| crystal | space group | case | functional | remark | result | lab value |
|---|---|---|---|---|---|---|
| MoN | P63/mmc | (11-20) surface, 5.7 Å film | PET-MAD-S 1.6 (machine-learned potential) | - | specific surface energy 2.3 J/m^2 | - |
| YScN2 | P3m1 | - | r²SCAN+rVV10 | doubtful: it includes the strain energy of another functional's geometry | formation energy per atom -2.1 eV per atom | - |
| rock-salt HfN | Fm-3m | (001) surface, 13.5 Å film | GGA-PBE | doubtful: it includes the strain energy of another functional's geometry | specific surface energy 1.4 J/m^2 | - |
| WMoSeTe3 | Pm | 2D sheet, 2 ML | r²SCAN+rVV10 | doubtful | ionization potential 5.2 eV | - |
| fcc Cu | - | (001) facet, 3.6 Å thick | BLYP | doubtful: it includes the strain energy of another functional's geometry | specific surface energy 0.9 J/m^2 | Cu (Fm-3m): mean surface energy 1.65 J/m² (solid-vapor) |
| YInTeSe | R3m | (11-20) facet, 4.2 Å thick | HSE | - | ionization potential 5.3 eV | - |
| TaNb2N3 | P-6m2 | neutral N interstitial, 24-atom cell, from the pure elements | GGA-PBEsol | - | energy of formation 4.8 eV | - |
| ZrPtSi | F-43m | (110) facet, 4.3 Å thick | GGA-PBEsol | - | specific surface energy 2.1 J/m^2 | - |
| BaSnF4 | P4/nmm | v_F^{0} (next to 4 Ba), supercell size: 24 atoms | r²SCAN+D3(BJ) | - | mean outward NN displacement Δr around the defect 0.084 Å; displacement d_max of the most displaced host atom 1.047 Å | - |
| BiSb3Te6 | Cm | Sb_i^{0}, supercell size: 30 atoms, reference: pure elements | DFT-LDA | - | energy of formation 1.5 eV | - |
| InAlGa2S6 | Cm | (010) surface, 7.4 Å film | HSE06@PBE | - | theoretical smallest direct gap 1.748 eV | - |
| In4GaAs5 | Imm2 | (100) facet, 8.6 Å thick | GGA-PBEsol | doubtful: it includes the strain energy of another functional's geometry | specific surface energy 0.6 J/m^2 | - |
| SiGe5N8 | Pm | v_Ge^{0} (site 4 of 5), supercell size: 28 atoms | GGA-PBEsol | - | total spin moment ms of the cell 4 Bohr magnetons | - |
| HfTi | Cm | neutral Hf vacancy (site 3 of 3), 36-atom cell, Hf-rich | PET-MAD-S 1.6 (machine-learned potential) | - | energy of formation 2.1 eV | - |
| sinoite (Si2N2O) | - | (010) facet, 8.3 Å thick | GGA-PBEsol | - | E_vac − E_CBM 3.6 eV | - |
| TaRuN | P4/nmm | v_Ru^{0}, supercell size: 24 atoms | GGA-PBE | - | displacement d_max of the most displaced host atom 0.076 Å | - |
| YMn6Ge6 | P6/mmm | - | TPSS | - | electronic density of states near the Fermi level (within about 0.4 eV) 0.485 states/eV per atom; spin polarization P close to the Fermi level 5.09 %; maximum spin magnetic moment on a single atom 2.075 Bohr magnetons | ordered moment 1.98 μB (for Mn, 2 K, neutron diffraction) |
| YAlO3 | R3 | Al_Y^{0} (site 1 of 2), supercell size: 40 atoms, reference: pure elements | PET-OMat-S (machine-learned potential) | - | energy of formation 3.2 eV | - |
| Ba2SnPbO6 | P4/mmm | - | GGA-PBEsol | - | unit-cell parameter a 4.204 Å; unit cell dimension c 8.422 Å; ρ 7.771 g/cc; mean NN distance 2.250 Å; mean interatomic distance between tin and its 6 nearest neighbouring atoms 2.080 Å | - |
| Ba3CaF4Cl4 | I4mm | v_Ba^{0} (site 1 of 2), supercell size: 24 atoms, reference: pure elements | r²SCAN+D4 | - | energy of formation 10.3 eV | - |
| Ti5CN4 | I4/m | - | MACE-MPA-0 (machine-learned potential) | - | bulk modulus 273 GPa | - |
| Rh3Si2 | P-3m1 | (0001) facet, 5.0 Å thick | PET-OMat-S (machine-learned potential) | - | specific surface energy 1.7 J/m^2 | - |
| CdIn2 | - | film, in (001) orientation,, ≈8-Å-thick layer, film plane {111} in the underlying cubic frame, outermost In exchanged for Ga | GGA-PBEsol | - | theoretical band gap Eg 0.0 eV | - |
| Mg4ZnO5 | - | film, in (100) orientation,, ≈9-Å-thick layer, film plane {211} in the underlying cubic frame, outermost Mg exchanged for Cu | GGA-PBEsol | - | electronic density of states near the Fermi level (within about 0.2 eV) 0.654 states/eV per atom; spin polarization P close to the Fermi level -19.13 %; maximum spin magnetic moment on a single atom 0.201 Bohr magnetons | - |